How well do first-principles methods describe BaMn2P2 (I4/mmm)?

Volume. Experiment gives 21.29 Å³/atom (diffraction). Calculations give 20.64 Å³/atom with MS2, 23.05 Å³/atom with B3LYP, 17.25 Å³/atom with DFT-LDA, 21.02 Å³/atom with r²SCAN+D4, 21.12 Å³/atom with RPBE, 20.85 Å³/atom with r²SCAN+D3, 22.48 Å³/atom with LAK, 17.74 Å³/atom with GGA-PBEsol, 21.3 Å³/atom with r²SCAN, 18.54 Å³/atom with GGA-PBE, 20.81 Å³/atom with BEEF-vdW, 22.14 Å³/atom with PBE0, 18.61 Å³/atom with PET-OMat-S (machine-learned potential) and 22.16 Å³/atom with HSE.

Lattice constant a. Experiment gives 4.037 Å (diffraction) and 4.038 Å (ThCr2Si2-type tetragonal, 300 K, powder XRD). Calculations give 4.031 Å with HSE06+D3, 3.815 Å with rVV10, 3.918 Å with revTPSS, 4.036 Å with r²SCAN, 3.941 Å with optB88-vdW, 3.737 Å with DFT-LDA, 3.769 Å with vdW-DF3-opt2, 4.037 Å with BLYP, 3.75 Å with GGA-PBEsol, 4.097 Å with PBE0, 4.021 Å with RPBE, 4.02 Å with r²SCAN+D4, 3.8 Å with GGA-PBE and 4.1 Å with HSE.